half-Heusler LiMgP was studied in GGA-PBEsol, where its lattice constant a equals 5.969 Å, its density equals 1.944 g/cm³, its mean distance to the nearest neighbour equals 2.584 Å and its mean distance from P to its 8 nearest neighbours equals 2.584 Å. When it is measured, a = 6.023 Å (C1).

Within GGA-PBE, the (010) surface of HfVO4 (Cmmm) (10.0 Å film) (remark: doubtful) is found to have a surface energy of 0.62 J/m².

Hf2Au (I4/mmm) (with -0.75% equibiaxial strain applied parallel to (001)) was studied in GGA-PBEsol, where its lattice constant a equals 3.185 Å and its lattice constant c equals 11.67 Å. Experiment gives unstrained Hf2Au (I4/mmm) a = 3.231, c = 11.606 Å (X-ray powder diffraction).

Within PBE+D3(BJ), the Mo_Ta⁰ defect in TaMoSe4 (P-6m2) (biaxially strained by -0.75% in the (0001) plane, cell of 24 atoms) (remark: doubtful) is found to have a density of states within about 0.4 eV of the Fermi level of 0.323 states/eV per atom.

Within PET-MAD-S 1.6 (machine-learned potential), HfZrAu3In3 (Fmm2) is found to have a volume of 19.8 Å³ per atom.

Within r²SCAN+SOC, TaNb4N5 (P-6m2) is found to have a density of states within about 0.4 eV of the Fermi level of 0.112 states/eV per atom.

Within GGA-PBEsol, the (001) rock-salt NbC surface (4.4 Å slab) is found to have a density of states within about 0.2 eV of the Fermi level of 0.352 states/eV per atom.

Ca4F6BrCl (Pm) was studied in GGA-PBEsol, where its electron effective mass equals 0.56 electron masses.

the (100) Pb4SnSe5 surface (I4/mmm) (8.8 Å slab) was studied in GGA-PBEsol, where its ionization energy equals 4.59 eV.

Within optB88-vdW, the Si_Al defect in AlB2P3 (P3m1) (on 1 of 4 sublattice sites) is found to have a theoretical widest gap near the Fermi level of 0.204 eV and a theoretical gap between filled and empty levels of 0.000 eV.

Within PW91, the (100) PtPdSi surface (I-4m2) (8.2 Å slab) is found to have a work function of 4.96 eV.

Within r²SCAN, the Cr_Fe defect in FePd4 (R-3m) (14.3% Cr-doped) is found to have a density of states within about 0.4 eV of the Fermi level of 0.958 states/eV per atom, a spin polarisation near the Fermi level of -29.44 %, a net spin moment of the cell of 30.32 μB and a largest spin moment on one atom of 3.309 μB.

Within GGA-PBEsol, the Vac_Al⁰ defect in RuCuAl4 (P4/mmm) (24-atom supercell) is found to have a density of states within about 0.4 eV of the Fermi level of 0.369 states/eV per atom.

Within GGA-PBEsol, Cs2PbSnBr2Cl4 (I4/mmm) is found to have a hole mass (harmonic mean over directions) of 0.097 m_e.

Within LDA, a two-dimensional crystal of C2AsPTe is found to have a theoretical band gap of 0.00 eV.

Within r²SCAN, the (101) surface of beta-Cu2HgI4 (I-42m) (10.8 Å film) is found to have an ionization energy of 5.39 eV.